First-principles data

Formula, Symmetry, System, observed, Theory, Remark, Result
Sc₅YN₆, "P3̄m1, trigonal", "neutral vacant scandium site (site 2 of 3), 36 atoms per supercell", -, GGA-PBE, doubtful, "near-Fermi-level density of states (DOS, window half-width ≈ 0.4 eV) 0.287 states/eV per atom"
MoSeS, "P3̄m1, trigonal", "bismuth at the molybdenum position (next to 6 S), 1-in-12 replacement", -, PBE+D3(BJ), doubtful, total magnetization of the cell 0.150 Bohr magnetons; largest atomic spin magnetic moment 0.045 Bohr magnetons
TaScC₂, "R3̄m, rhombohedral", "neutral vacant tantalum site, 28 atoms per supercell", -, GGA-PBEsol, -, "avg. 1NN radial relaxation around the defect (+ outward, − inward) 0.105 Å; maximum host-atom displacement 0.114 Å"
Sn3N4, I41/amd, "Sb substituting for Sn (4-fold site), 1 in 12", -, GGA-PBE, -, a 6.494 Å; unit-cell parameter c 9.165 Å; mean distance between the dopant and its 4 nearest neighbours 2.140 Å; relative change in mean atomic volume 1.253 %
BN, "P6̄m2, hexagonal", "two-dimensional structure, N = 3 layers", -, rev-vdW-DF2, -, cleavage energy 0.4 J/m^2
InBi₂SbTe₆, -, "titanium at the bismuth position (site 2 of 2) in a sheet, 1-in-4 replacement", -, GGA-PBEsol, -, workfunction 4.7 eV
LiF, -, "neutral vacant lithium site, 32 atoms per supercell", -, r2SCAN+rVV10, -, total magnetization of the cell 1 Bohr magnetons; largest atomic spin magnetic moment 0.091 Bohr magnetons
AlIn, P4/mmm, -, -, TPSS, -, theoretical bandgap energy 0.0 eV
(010)-oriented AlInSc₃N₅ surface, "Imm2, orthorhombic", film 6.7 angstroms in thickness, -, r2SCAN meta-GGA, -, electron affinity (EA) 2.7 eV
Ga₃AlB₂P₆, "Pm, monoclinic", -, -, PW91, doubtful: it includes the strain energy of another functional's geometry, enthalpy of mixing ΔH_mix from the Pm end members Ga₂BP₃ and Al₂BP₃ 2.490 meV/atom
MoWSe₄, "Pmma, orthorhombic", "two-dimensional structure, 1-layer", -, PBE+D3(BJ), -, ionization potential 5.2 eV
SnPbBr₄, "C2/m, monoclinic", "two-dimensional structure, 1-layer", -, DFT-LDA, -, ionization potential 6.8 eV
Sn₄GeSeTe₄, "R3m, rhombohedral", -, -, GGA-PBEsol, -, mean atomic volume 29 Å^3/atom
BiSbTe₃, "R3m, rhombohedral", "two-dimensional structure, 1-layer", -, PBEsol+D3(BJ), doubtful: it includes the strain energy of another functional's geometry, cleavage energy 0.7 J/m^2
MgZn2Se3, P3m1, "neutral Zn-on-Mg antisite, 24-atom cell, from the pure elements", -, MACE-MPA-0+D3(BJ) (machine-learned potential), -, formation enthalpy 1.1 eV
CSi7, R3m, "(11-20) surface, 9.1 Å film", -, GGA-PBEsol, -, surface formation energy 1.1 J/m^2
GaB5P3As3, P3m1, "Pb substituting for B (site 3 of 5), 1 in 15", -, GFN1-xTB (tight binding), -, "near-Fermi-level density of states (DOS, window half-width ≈ 0.4 eV) 0.075 states/eV per atom"
Na₃KSe₂, "P4̄m2, tetragonal", -, -, GGA-PBE, -, mean atomic volume 30 Å^3/atom
AlScN₂, "R3̄m, rhombohedral", -, -, r2SCAN0, -, theoretical bandgap energy 3.0 eV
BaSe₃, "P4̄2₁m, tetragonal", "neutral vacant selenium site (6-fold site), 32-atom simulation cell, Se-rich chemical potentials", -, PET-OMAD-S (machine-learned potential), -, formation enthalpy 0.8 eV
SiC, "Ama2, orthorhombic", -, -, DFT-LDA, -, "near-Fermi-level density of states (DOS, window half-width ≈ 0.4 eV) 0.177 states/eV per atom"
In₅P₄As, "I4̄m2, tetragonal", -, -, GGA-PBE, -, Debye temperature derived from elastic moduli 277.5 K
(0001)-oriented hcp Ti surface, -, film 9.2 angstroms in thickness, "bulk Ti (P63/mmc): band gap 0 eV (a metal, no gap)", r2SCAN meta-GGA, -, theoretical bandgap energy 0.0 eV
α-GeS, -, "two-dimensional structure, 1-layer", -, vdW-DF-C09, doubtful: it relaxed to a cell whose proportions differ from the given one's by over 8%, cleavage energy 0.7 J/m^2